Simulation summary

Within MS2, TiIr (P4/mmm) is found to have a density of electronic states g(E) within roughly 0.2 eV on either side of the Fermi level of 0.847 states/eV per atom and an average band velocity magnitude at E_F of 4.575 10⁵ m/s.
orthorhombic Ta₃Nb₅Au₂ (No. 38) (under 8 GPa) was studied in r2SCAN+D3(BJ)-ATM+SOC, where its density of electronic states g(E) within roughly 0.2 eV on either side of the Fermi level equals 0.841 states/eV per atom.
Within optB88-vdW, Zr6Al2GaC3 (C2/m) is found to have a density of electronic states g(E) within roughly 0.4 eV on either side of the Fermi level of 0.411 states/eV per atom.
Within PET-MAD-S 1.6 (machine-learned potential), Ta2ZnAl (Amm2) (+1% biaxial strain in the (001) plane) is found to have a lowest q = 0 optical phonon frequency ν_opt (minus sign if imaginary) of 81.81 1/cm.
RbCdCl2Br (P4/mmm) was studied in PET-MAD-S 1.6 (machine-learned potential), where its highest zone-center phonon frequency of the computed cell equals 272.1 1/cm.
cubic ZrNiCu₄ (No. 216) was studied in PET-OMat-S (machine-learned potential), where its ΔH_f equals -0.14 eV atom⁻¹.
tetragonal V₂Ir₃Al (No. 123) was studied in HISS, where its volume per atom equals 13.3 Å3/atom.
trigonal Mg₄CdZnO₆ (No. 164) was studied in DFT (LDA) (remark: doubtful: it includes the strain energy of another functional's geometry), where its ΔH_f equals -2.49 eV atom⁻¹.
Within DFT-PBEsol, monoclinic Mn₂GaC (No. 12) (remark: doubtful: it relaxed to a cell whose proportions differ from the given one's by over 8%) is found to have an isotropic aggregate V_P of 6.152 km/s, an aggregate shear-wave velocity V_S of 3.147 km/s and an elastic Debye temperature θ_D of 476.1 K.
trigonal B₃PAsSb (No. 156) (under 2 GPa) was studied in DFT-r2SCAN, where its a equals 3.425 Å, its unit cell dimension c equals 8.420 Å, its density ρ equals 5.050 g/cm^3, its ⟨d_NN⟩ equals 2.039 Å, its smallest first-neighbour distance of boron equals 1.919 Å and its maximum first-shell B–neighbour separation r_max equals 2.270 Å.
trigonal HfZr₃STe₇ (No. 156) was studied in rVV10, where its elastic stiffness constant C33 equals 38.02 GPa, its elastic stiffness constant C44 equals 12.82 GPa and its Voigt-Reuss-Hill Poisson ratio ν_VRH equals 0.242.
Within GW (G0W0 from HSE06), trigonal Sn₂ZrS₃Se₃ (No. 156) (under 2 GPa) is found to have a calculated energy band gap of 1.40 eV.
Within MACE-MPA-0+D3(BJ) (machine-learned potential), chalcopyrite copper gallium ditelluride (No. 122) (+1.5% axial strain in the [110] direction) is found to have a lowest q = 0 optical phonon frequency ν_opt (minus sign if imaginary) of 57.11 1/cm.
orthorhombic ZrTiIr (No. 74) was studied in DFT-r2SCAN, where its ΔH_f equals -0.85 eV atom⁻¹.
tetragonal LaIr₂B₂N (No. 139) (+0.8% axial strain in the [001] direction) was studied in SevenNet-0 (machine-learned potential), where its E_strain equals 0.491 meV/atom and its uniaxial normal stress (compression negative) equals 1.509 GPa.
tetragonal WAu₃ (No. 129) was studied in DFT-r2SCAN, where its volume per atom equals 17.2 Å3/atom.
Within AM05, orthorhombic Au₂HgTe₂ (No. 59) is found to have a calculated energy band gap of 0.00 eV.
Within MACE-MPA-0 (machine-learned potential), hexagonal SrAuSb (No. 187) (-1.6% axial strain in the [112̄0] direction) is found to have a lowest q = 0 optical phonon frequency ν_opt (minus sign if imaginary) of 26.93 1/cm.
Within DFT-HSE06, rhombohedral Ba₂LaRuO₆ (No. 148) (remark: not the ground state) is found to have an a of 6.061 Å, a unit cell dimension c of 14.64 Å, a density ρ of 6.532 g/cm^3, a ⟨d_NN⟩ of 2.153 Å, a smallest first-neighbour distance of lanthanum of 2.353 Å and a maximum first-shell La–neighbour separation r_max of 2.353 Å.
monoclinic InAl₄Sb₂P₃ (No. 8) was studied in DFT-HSE06, where its ΔH_f equals -0.45 eV atom⁻¹.
In4Al2PSb5 (P3m1) (+3% biaxial strain in the (0001) plane) was studied in PET-OMat-S (machine-learned potential), where its E_strain equals 15.61 meV/atom and its mean in-plane normal stress in the tension-positive convention equals 2.442 GPa.
orthorhombic strontium metaniobate (SrNb₂O₆) (No. 55) was studied in WC, where its calculated energy band gap equals 2.60 eV. As measured, SrNb2O6 (P21/c) has a band gap of 4.18 eV (powder, UV-vis diffuse reflectance absorption edge).
tetragonal Pt₄SeS₃ (No. 121) was studied in DFT-PBEsol (remark: doubtful), where its hole effective mass (harmonic mean over directions) equals 0.384 m₀.
hexagonal BaAgP (No. 194) was studied in DFT-HSE06, where its calculated smallest direct gap equals 1.149 eV.
Within DFT (LDA), trigonal PbSiTeO₆ (No. 149) (in the PbGeTeO₆ lattice) is found to have an orientationally averaged electronic relative permittivity ε_r,∞ of 4.376, a long-wavelength index of refraction (isotropic average) of 2.092 and a n_e − n_o of -0.030.
Within HSE06+BSE, monoclinic Sr₂MgTeO₆ (No. 12) is found to have a binding energy E_b of the lowest-energy direct exciton of 0.751 eV and a n(589 nm) with excitonic effects of 1.936.
rhombohedral RbIrSe₂ (No. 166) was studied in DFT-HSE06, where its calculated energy band gap equals 1.94 eV.
trigonal Hg₃SnS₂Te₂ (No. 156) (under 6 GPa) was studied in DFT-PBEsol, where its lowest q = 0 optical phonon frequency ν_opt (minus sign if imaginary) equals -31.10 1/cm.
cubic HfPdCuIn (No. 216) (+1.5% biaxial strain parallel to (110)) was studied in LDA (VWN), where its density of electronic states g(E) within roughly 0.2 eV on either side of the Fermi level equals 0.407 states/eV per atom and its average band velocity magnitude at E_F equals 5.051 10⁵ m/s.
orthorhombic K₂Li₄PSb (No. 25) was studied in QSGW, where its calculated smallest direct gap equals 2.135 eV.
Within MACE-MPA-0 (machine-learned potential), orthorhombic SrPbHf₂S₆ (No. 44) is found to have a volume per atom of 23.9 Å3/atom.
monoclinic ZnCdSn₃O₈ (No. 8) (+1% axial strain in the [010] direction) was studied in DFT-PBEsol, where its calculated energy band gap equals 1.22 eV.